Measurements on unstrained WO3 (P21/c) find a smallest direct gap of 3.5 eV (direct optical gap, photoelectrochemical). Calculations on monoclinic WO3 [P2_1/c] (+2% isotropic strain within the (001) plane) with HSE06@PBE yield a calculated smallest direct gap of 2.878 eV.
Calculations on MgZnGeO4 [Imma] (-1% strain applied along the [100] axis) with AM05 yield a calculated smallest direct gap of 2.015 eV.
Calculations on BaAl2HfO6 [P4/mmm] (at 5 GPa) with GGA-PBEsol yield a calculated smallest direct gap of 2.556 eV.
As measured, Al0.5In0.5N (alloy, wurtzite, P63mc) has an optical gap of 2.56 eV (film, sputtered on sapphire, degenerate n-type 10^20-10^21 cm-3, Burstein-Moss shifted). With HSE, we obtain for InAlN2 [Pmn2_1] a calculated smallest direct gap of 2.155 eV.
Calculations on PbLa2TiO6 [R-3] with DFT-LDA yield a calculated smallest direct gap of 2.160 eV.
Experiment gives Y2Cl3 (C2/m) an optical gap of 1.14 eV (at room temperature, from optical reflectance, on a pressed powder). Calculations on Y2Cl3 [C2/m] (+2.4% isotropic strain within the (001) plane) with HSE06@PBE yield a calculated smallest direct gap of 1.365 eV.
With HSE06@PBE, we obtain for Ca3BN3 [P4/mmm] a calculated smallest direct gap of 1.616 eV.
With HSE03, we obtain for YSc2In3N6 [C2/m] a calculated smallest direct gap of 3.071 eV.
Calculations on TaO2H [P4/mmm] (in the unit cell of TaO2F) with revPBE yield a calculated smallest direct gap of 1.774 eV.
Calculations on TaNbN2 [Cm] with B3LYP yield a calculated smallest direct gap of 1.770 eV.
Calculations on Cd2SeS [Pmn2_1] (+1.5% equibiaxial strain in (001), other strain components zero) with HSE06@PBE yield a calculated smallest direct gap of 1.389 eV.
When In2S3 (β, I41/amd) is measured, the smallest direct gap is 2.03 eV (300 K, optical). Calculations on corundum-type In2S3 with rev-vdW-DF2 (remark: doubtful: the gap is so narrow that the bands may be crossed or inverted) yield a calculated smallest direct gap of 0.352 eV.
With r²SCAN, we obtain for In3GaS4 [I422] (at a pressure of 0.5 GPa) a calculated smallest direct gap of 0.375 eV.
With GGA-PBEsol, we obtain for BaPbTi2O6 [Pmm2] a calculated smallest direct gap of 2.131 eV.
Calculations on BiScO3 [R3c] with LAK yield a calculated smallest direct gap of 3.788 eV.
Calculations on NaLaHf2O6 [P4/mmm] with revPBE yield a calculated smallest direct gap of 3.747 eV.
Experimentally, InN (P63mc) has a band gap of 0.7 eV (approximate). Calculations on wurtzite InN [P63mc] with r²SCAN (remark: doubtful: the gap is so narrow that the bands may be crossed or inverted) yield a calculated smallest direct gap of 0.097 eV.
As measured, PbV2O6 (Pnma) has a band gap of 2.6 eV. Calculations on PbV2O6 [Pnma] with HSE yield a calculated smallest direct gap of 3.257 eV.
With GGA-PBE, we obtain for TiSiO4 [Pmma] (+2.25% biaxial strain in the (001) plane) a calculated smallest direct gap of 3.302 eV.
When unstrained Se (P3221) is measured, the smallest direct gap is 1.95 eV (at an unstated temperature). With HSE06@PBE, we obtain for Se [P3_121] (-1.2% isotropic strain within the (0001) plane) a calculated smallest direct gap of 0.893 eV.
Calculations on LiSi2N3 [Cmc2_1] (under +3.38% shear between [100] and [001]) with GLLB-SC yield a calculated smallest direct gap of 8.537 eV.
With r²SCAN, we obtain for orthorhombic NaOH a calculated smallest direct gap of 3.450 eV.
With PBE0, we obtain for Ga3AsSb2 [I-4m2] a calculated smallest direct gap of 1.290 eV.
When GeO2 (rutile, P42/mnm) is measured, the band gap is 4.68 eV (10 K, optical absorption). With GGA-PBE, we obtain for beta-quartz GeO2 [P6222] a calculated smallest direct gap of 3.327 eV.
Calculations on elpasolite Cs2LiLuCl6 with HSE06@PBE yield a calculated smallest direct gap of 6.879 eV.
With r²SCAN, we obtain for Ba3AlNbO7 [I4mm] a calculated smallest direct gap of 0.908 eV.
Calculations on GaAlBN3 [P3m1] (at a pressure of 12 GPa) with GW (G₀W₀@PBEsol) yield a calculated smallest direct gap of 4.994 eV.
Calculations on Pb2ZrTiO6 [I4mm] (-1.6% isotropic strain within the (001) plane) with r²SCAN yield a calculated smallest direct gap of 3.270 eV.
Measurements on ZrTiO4 (alloy, Pbcn) find a band gap of 3.65 eV (diffuse reflectance at room temperature). With GGA-PBE, we obtain for ZrTiO4 [P-42_1m] a calculated smallest direct gap of 2.374 eV.
Calculations on HfTiO4 [I4_1md] with HSE yield a calculated smallest direct gap of 4.092 eV.
Calculations on Al2PCl [P-6m2] (on the lattice of Ga2PCl) with HSE03 yield a calculated smallest direct gap of 1.206 eV.
With HSE06@PBE, we obtain for Ga5AlN6 [P31m] (+1% strain applied along the [11-20] axis) a calculated smallest direct gap of 3.265 eV.